{"compound": "Cs₂SeF₂Cl₄", "space_group": "I4/mmm", "method": "DD-RSH-CAM", "theoretical band gap [eV]": 4.88}
{"compound": "B19 TiPt", "space_group": "Pmma", "system": "(001)-plane biaxial strain: +1%", "method": "r2SCAN+SOC", "theoretical band gap [eV]": 0.00}
{"compound": "Ba₂ReH₇", "space_group": "Cm", "system": "(001)-plane biaxial strain: -0.8%", "method": "DFT-HSE06", "theoretical band gap [eV]": 2.43}
{"compound": "W₂Pt", "space_group": "I4/mcm", "system": "same cell size and shape as W₂Co", "method": "DFT-PBEsol", "theoretical band gap [eV]": 0.00}
{"compound": "LaScIn₂O₆", "space_group": "R-3", "system": "under uniaxial strain of -0.8% in the [11-20] direction", "method": "DFT-HSE06", "theoretical band gap [eV]": 4.41}
{"compound": "Sr₂CuO₂F", "space_group": "R-3m", "method": "DFT-HSE06", "theoretical band gap [eV]": 3.76}
{"compound": "TaTiGe2Si2", "space_group": "C2", "system": "on the lattice of ZrTiGe2Si2", "method": "WC", "theoretical band gap [eV]": 0.00}
{"compound": "Ti₄GaGe", "space_group": "P4/mmm", "method": "optB88-vdW", "theoretical band gap [eV]": 0.00}
{"compound": "h-BN", "space_group": "P63/mmc", "method": "DFT-HSE06", "theoretical band gap [eV]": 5.54, "experiment": "band gap 6.08 eV (hexagonal layered, two-photon excitation spectroscopy)"}
{"compound": "In₄N₂PSb", "space_group": "P3m1", "system": "(0001)-plane biaxial strain: -2%", "method": "HSEsol", "theoretical band gap [eV]": 0.00}
{"compound": "ZrAuAl", "space_group": "F-43m", "method": "WC", "theoretical band gap [eV]": 0.46}
{"compound": "MgCd₂HgS₄", "space_group": "I-42m", "system": "under biaxial strain of +1% in the (001) plane, other dimensions fixed", "method": "B3LYP+SOC", "theoretical band gap [eV]": 2.36}
{"compound": "ScAuS2", "space_group": "P3m1", "method": "DFT-HSE06", "theoretical band gap [eV]": 2.26}
{"compound": "Tl₂GaAl₂N₅", "space_group": "I-4m2", "method": "DFT-HSE06", "theoretical band gap [eV]": 0.97}
{"compound": "V2Ni", "space_group": "C2/m", "method": "DFT-HSE06", "theoretical band gap [eV]": 0.00}
{"compound": "Fe₂Co", "space_group": "P-3m1", "system": "(0001)-plane biaxial strain: +1.5%", "method": "DFT-HSE06", "theoretical band gap [eV]": 0.00}
{"compound": "Sr₂Sc₂O₅", "space_group": "C2/m", "method": "evGW0@r2SCAN", "theoretical band gap [eV]": 5.59}
{"compound": "Ti₆O", "space_group": "Cmmm", "method": "revTPSS", "theoretical band gap [eV]": 0.00}
{"compound": "ScBiSe₃", "space_group": "P2₁/m", "method": "DFT-HSE06", "theoretical band gap [eV]": 1.56}
{"compound": "InGa₂PAs₂", "space_group": "Cm", "method": "HSE12", "theoretical band gap [eV]": 1.48}
{"compound": "Mg₃AuAl₃Si₂", "space_group": "P-62m", "method": "DFT-HSE06", "theoretical band gap [eV]": 0.00}
{"compound": "CaMg₃Ta₂N₆", "space_group": "P1", "method": "DFT-HSE06", "theoretical band gap [eV]": 4.14}
{"compound": "Ti2SnN", "space_group": "R-3m", "method": "DFT-HSE06", "theoretical band gap [eV]": 0.00}
{"compound": "Lu3ScIn4", "space_group": "I4/mmm", "method": "DFT-PBEsol", "theoretical band gap [eV]": 0.00}